Within LDA, rhombohedral As1 Cd1 Ge1 P1 (space group R3m, #160) (uniaxial strain ε = -1% along [0001]) is found to have a density of electronic states g(E) within roughly 0.2 eV on either side of the Fermi level of 0.346 states/eV per atom.
Within rSCAN, a two-dimensional crystal of VSe₂ (vanadium(IV) selenide) (isotropic in-plane strain of +2%) is found to have a maximum atom-resolved spin moment of 1.120 μ_B, a total energy per atom referenced to zero strain of 8.709 meV atom⁻¹ and an avg. in-plane σ2D (tension > 0) of 2.212 N/m.
Within LDA, trigonal Mn3 Te4 Zn1 (space group P3̄m1, #164) (at the lattice parameters of CdMn₃Te₄) is found to have a net magnetic moment μ of 1.6 Bohr magnetons per atom.
Within GGA-PBEsol, orthorhombic ordered Mg₀.₅Cd₀.₅F₂ (space group Cmmm, #65) (+3% isotropic strain within the (010) plane) (remark: doubtful) is found to have a min. optical phonon freq. at Γ (imag. as negative) of 78.92 cm^-1.
Within LDA, trigonal ordered ZrS₁.₅Se₀.₅ (space group P3m1, #156) is found to have a hole effective mass mh* harmonically averaged over directions of 0.288 m_0.
Within LDA, Al4PSb3 (space group Pmm2) (remark: doubtful: it includes the strain energy of another functional's geometry) is found to have a formation energy of -0.2 eV per atom.
Within GFN1-xTB (tight binding), orthorhombic ordered Zr₀.₂Ti₀.₈N (space group Immm, #71) (-1% isotropic strain within the (001) plane) is found to have a total energy per atom referenced to zero strain of 2.185 meV atom⁻¹ and a mean in-plane stress (negative in compression) of -4.574 GPa.
Within GGA-PBEsol, rutile titania (+1% isotropic strain within the (001) plane) (remark: doubtful: two programs disagree under PBEsol) is found to have a min. optical phonon freq. at Γ (imag. as negative) of -28.12 cm^-1.
cubic Al2 Au1 Pd1 (space group Fm3̄m, #225) was studied in r²SCAN+rVV10, where its incompressibility equals 164 GPa.
Within optB86b-vdW, rhombohedral Al2 N1 P1 (space group R3m, #160) (-0.75% isotropic strain within the (0001) plane) is found to have a volume per atom of 15 Å³ per atom.
Within r²SCAN, rhombohedral Co3 Pd1 Si4 (space group R3, #146) is found to have a formation energy of -0.4 eV per atom.
Within GGA-PBEsol, monoclinic ordered Si₀.₅Sn₀.₅ (space group Cm, #8) is found to have a shortest center-to-vertex distance in the Si coordination polyhedron of 2.347 Å and a maximum distance from Si to its first-shell neighbors of 2.600 Å.
Within GGA-PBEsol, NaH (space group Fm-3m) is found to have an incompressibility of 24 GPa. Experiment gives NaH (Fm-3m) a bulk modulus of 19.4 GPa (powder, high-pressure X-ray diffraction).
cubic H3 Mg1 Tl1 (space group Pm3̄m, #221) was studied in TASK, where its electron effective mass m* equals 0.26 m_0.
Within GGA-PBE, hexagonal Co2 Fe1 Ni1 (space group P6̄m2, #187) is found to have a formation energy of 0.0 eV per atom.
Within GGA-PBE, cubic In1 Sc1 Sn1 (space group F4̄3m, #216) (at the lattice parameters of ScAuSn) is found to have a density of electronic states g(E) within roughly 0.2 eV on either side of the Fermi level of 0.822 states/eV per atom, an avg. Fermi velocity vF of 4.115 10⁵ m/s, an elastic constant C11 of 89.51 GPa, an elastic constant C12 of 95.15 GPa and an elastic constant C44 of -24.71 GPa.
Within GGA-PBEsol, trigonal ordered TiS₀.₅Se₁.₅ (space group P3m1, #156) (remark: doubtful: it includes the strain energy of another functional's geometry) is found to have a formation energy of -1.1 eV per atom.
rhombohedral Li7 O6 Ta1 (space group R3, #146) was studied in AM05, where its hole effective mass mh* harmonically averaged over directions equals 1.166 m_0.
monoclinic Bi7 Ge1 Zr4 (space group Pm, #6) was studied in r²SCAN, where its density of electronic states g(E) within roughly 0.4 eV on either side of the Fermi level equals 0.338 states/eV per atom.
Within HSE06@PBE, rhombohedral ordered Ga₀.₅Al₁.₅O₃ (space group R3, #146) is found to have a theoretical bandgap energy of 6.6 eV. Measurements on Ga0.5Al1.5O3 (alloy, R-3c) find a band gap of 7.88 eV (film, XPS energy-loss onset).
A two-dimensional crystal of Se1 Ta1 Te1 (at the lattice parameters of MoTeSe) was studied in r²SCAN, where its min. optical phonon freq. at Γ (imag. as negative) equals -97.98 cm^-1.
Within optB86b-vdW, 1T-hafnium(IV) selenide (space group P3̄m1, #164) (-3% isotropic strain within the (0001) plane) is found to have a total energy per atom referenced to zero strain of 20.73 meV atom⁻¹ and a mean in-plane stress (negative in compression) of -4.377 GPa.
Within GGA-PBE, TaV2WCN3 (space group P3m1) is found to have a density ρ of 11.05 g/cc, an average nearest-neighbor distance of 2.123 Å, a cell parameter a of 2.848 Å, a cell parameter along the c axis of 11.14 Å and a mean distance between the tungsten site and the 6 closest atoms of 2.185 Å.
orthorhombic ordered Si₀.₅Ge₀.₅ (space group Imm2, #44) (-0.75% isotropic strain within the (100) plane) was studied in PET-OMAD-S (machine-learned potential), where its total energy per atom referenced to zero strain equals 1.276 meV atom⁻¹ and its mean in-plane stress (negative in compression) equals -1.253 GPa.
Within rSCAN, cubic Al1 Co1 Zn1 (space group F4̄3m, #216) is found to have a theoretical bandgap energy of 0.0 eV.
hexagonal Cu1 Ge1 In2 O6 (space group P6̄m2, #187) (-1.2% isotropic strain within the (0001) plane) was studied in r²SCAN, where its volume per atom equals 12 Å³ per atom.
Within PBE+D3(BJ), rhombohedral I1 In2 P1 (space group R3m, #160) (at a pressure of 2 GPa) is found to have a theoretical bandgap energy of 0.5 eV.
Within RPBE, tetragonal Fe1 Mn3 Ni12 (space group P4/mmm, #123) (+1.5% isotropic strain within the (001) plane) is found to have a density of electronic states g(E) within roughly 0.4 eV on either side of the Fermi level of 0.874 states/eV per atom, a spin polarization ratio near the Fermi energy of -3.28 % and a maximum atom-resolved spin moment of 3.207 μ_B.
monoclinic Mo1 N4 Zn3 (space group P2₁, #4) was studied in WC, where its hole effective mass mh* harmonically averaged over directions equals 0.745 m_0 and its energy relative to the Pmn21 ordering equals 152.2 meV atom⁻¹.
eta-AuSn₄ (space group Ccce, #68) was studied in GGA-PBEsol, where its formation energy equals -0.1 eV per atom. Measurements on AuSn4 (Aea2) find a formation enthalpy of -39.5 kJ/mol (solution calorimetry).
trigonal ordered ScIn₀.₅Ga₀.₅O₃ (space group P3̄m1, #164) (uniaxial strain ε = +0.75% along [0001]) was studied in SevenNet-l3i5 (machine-learned potential), where its total energy per atom referenced to zero strain equals 0.474 meV atom⁻¹ and its uniaxial stress (tension positive) equals 1.602 GPa.
Within PET-OMat-S (machine-learned potential), monoclinic Co1 Ni1 O4 Pd2 (space group P2/m, #10) is found to have a volume per atom of 11 Å³ per atom.